Calculations on intermetallic ScPd₂Zn₃ (P6/mmm, #191) with TM yield a volume of 15.8 A^3/atom.
With HSE06, we obtain for intermetallic Mn₂CoAl (P4mm, #99) (remark: doubtful: it relaxed to a cell whose proportions differ from the given one's by over 8%; without LO-TO splitting) a top zone-centre optical mode of 295 cm^-1.
With rVV10, we obtain for Sn₂NbS₃Se₃ (P3m1, #156) (2 GPa) (remark: without LO-TO splitting) a top zone-centre optical mode of 332 cm^-1.
With HSE06, we obtain for Y₆Sb₃Te₂Se (C2/m, #12) an electronic density of states near the Fermi level (within about 0.4 eV) of 0.332 states/eV per atom.
Calculations on Sr₂Cu₂ZnO₂S₂ (I4/mmm, #139) with MS2 yield a computed E_gap of 0.84 eV. In experiments on it, the band gap is 2.5 eV.
With PET-OMAD-S+D3(BJ) (machine-learned potential), we obtain for InGa₅BAs₇ (R3m, #160) (uniaxial strain ∥ [0001]: +1.5%) a strain-induced change in total energy of 2.048 meV per atom and a uniaxial stress (tension positive) of 2.007 GPa.
With vdW-DF3-opt1, we obtain for zinc-blende HgTe a volume of 35.3 A^3/atom. When HgTe (F-43m) is measured, the volume is 33.50 Å³/atom (diffraction).
Calculations on Ba2NiSbO6 (Fm-3m) with HSE06 yield an electronic density of states near the Fermi level (within about 0.2 eV) of 0.133 states/eV per atom.
With PBEsol, we obtain for intermetallic HfNb₂Mo (P4/mmm, #123) ([001], [100] shear strain component = +3%) a wavenumber of the lowest-lying optical phonon at the Brillouin zone centre (negative if imaginary) of 104.7 cm^-1.
With PBEsol, we obtain for Hf2Ta2CN3 (P4mm) (remark: without LO-TO splitting) a top zone-centre optical mode of 676 cm^-1.
With r2SCAN+SOC, we obtain for intermetallic LaCo₂Ga (R3̄m, #166) an electronic density of states near the Fermi level (within about 0.2 eV) of 0.616 states/eV per atom, a maximum site-projected spin moment of 1.630 μB and a max. abs. orbital moment on a single atom of 0.057 μB.
With r2SCAN, we obtain for the platinum cobalt nickel silicide PtCoNi₂Si₂ (P4mm, #99) (remark: doubtful: a missing or small moment may come from starting with too little spin, or none) an electronic density of states near the Fermi level (within about 0.2 eV) of 0.542 states/eV per atom.
With r2SCAN, we obtain for the barium platinum silicide BaPtSi₃ (I4mm, #107) (remark: without LO-TO splitting) a top zone-centre optical mode of 335 cm^-1.
Calculations on Cs₂TaOF₅ (I4mm, #107) with PBEsol (remark: without LO-TO splitting) yield a top zone-centre optical mode of 860 cm^-1.
Calculations on the lanthanum copper gallium germanide LaCu₂GaGe (I4mm, #107) (lattice parameters set to LaRh₂GaGe values) with r2SCAN yield a mean NN distance of 2.638 Å and a mean bond length between the Cu site and its 4 nearest neighbours of 2.481 Å.
Calculations on ordered Ba₀.₅Ca₀.₅Au (P4/mmm, #123) with PET-OMat-S (machine-learned potential) yield a volume of 28.4 A^3/atom.
With PET-OMat-S (machine-learned potential), we obtain for intermetallic La₂InCd (P4/mmm, #123) a volume of 30.9 A^3/atom.
With MS-PBEl, we obtain for InSbO₄ (Cmcm, #63) (lattice parameters set to InAsO₄ values) a computed direct band gap of 1.310 eV.
With HSE06, we obtain for CuHg2AlSeS3 (Cm) a formation energy per atom of -0.57 eV/atom.
Calculations on In₆GaAs₃Sb₄ (Cm, #8) with r2SCAN+SOC (remark: doubtful: so small a gap may close between the k-points) yield a computed E_gap of 0.03 eV.
With rVV10, we obtain for the zirconium platinum sulfide ZrPt₃S₈ (P3̄m1, #164) (remark: without LO-TO splitting) a top zone-centre optical mode of 336 cm^-1.
With rev-vdW-DF2, we obtain for intermetallic Au₅Sn (R32, #155) a computed E_gap of 0.00 eV. Experimentally, Au5Sn (R32) has a band gap of 0 eV (a metal, no gap).
Calculations on Sc2AlHg (Fm-3m) (on the lattice of Sc2AlIn) with PBEsol (remark: without LO-TO splitting) yield a top zone-centre optical mode of 256 cm^-1.
Calculations on the sodium rubidium thallium fluoride NaRb₂TlF₆ (R3̄, #148) ((0001) biaxial strain, ε = -2.25%) with PBEsol yield a volume of 16.8 A^3/atom.